Crystal; Space group; System; Functional; Remark; Result; experiment
SnZrSrBaO₆; F4̄3m, cubic; -; HSE06; -; atomic volume 14.0 Å3/atom; -
Ti3Fe2Si3; P63/mcm; (11-20) surface; r2SCAN; -; workfunction 4.70 eV; -
Tl6CdBr8; Fm-3m; (100) surface; r²SCAN+rVV10; from the mean of two faces 0.4 eV apart; "electron affinity χ from a semilocal functional 3.11 eV; semilocal ionisation potential IP = E_vac − EV 5.61 eV"; -
anti-NiAs-type niobium(III) nitride; -; isolated O solute atom; r2SCAN; -; "solution energy of O on the N site -3.10 eV; N-site substitutional solution enthalpy of O at solute saturation 0.85 eV; O_N defect relaxation volume ΔV_rel 1.0 Å^3"; -
IrPTe; Pbca, orthorhombic; -; the study of doping limits (r²SCAN, against HSE06's band edges); -; "n-type pinning energy below the CBM 0.00 eV; EF − EV at the p-type doping limit 0.27 eV; lower of the n-type and p-type doping limits 0.00 eV"; -
langasite-type Ba₃Zn₃TeO₁₄P₂; -; -; r2SCAN; -; atomic volume 14.3 Å3/atom; volume 14.28 Å³/atom (293 K, diffraction)
Zn₈Ge₈Sb₁₅Se; C2, monoclinic; -; HSEsol; -; calculated energy band gap 0.00 eV; -
InZnAc₂ (110); Fm3̄m, cubic; -; RPBE; -; "DFT (RPBE) adsorption energy for H* -0.468 eV; CO adsorption energy (RPBE) -0.72 eV; RPBE ΔΔE_ads (H − CO) 0.25 eV"; -
ZnCu₃Li₂ (101̄1); R3̄m, rhombohedral; -; r2SCAN; -; surface formation energy 1.14 J/m^2; -
AuRh₂Zr (212); P4/mmm, tetragonal; -; r2SCAN; -; workfunction 4.44 eV; -
BiSe₂ (bismuth diselenide); C2/m, monoclinic; -; r²SCAN+rVV10; -; "elastic shear modulus 16 GPa; Young's modulus 40 GPa"; -
MoUSi; Pnma, orthorhombic; -; r2SCAN; -; "ρ 11.44 g/cm^3; E_hull (compound itself excluded from the hull) -26 meV per atom; energy of cohesion 5.65 eV/atom; electronic density of states at the Fermi level N(EF) 0.76 per eV per atom"; -
NbBi₃Y₁₂O₂₈ (401̄); C2/m, monoclinic; -; r2SCAN; -; surface formation energy 1.02 J/m^2; -
Sn₄Ni₃Th₃ (310); I4̄3d, cubic; non-spin-polarized; r2SCAN; -; surface formation energy 1.29 J/m^2; -
CoScC₂; P4/nmm, tetragonal; neutral vacant C site, at the C-rich extreme; r2SCAN; -; ΔEf 0.53 eV; -
Al₂V₅C₃; R3̄m, rhombohedral; compare: mixture; LDA against the same mixture relaxed again; -; LDA energy relative to the mixture of competing phases 1 meV per atom; -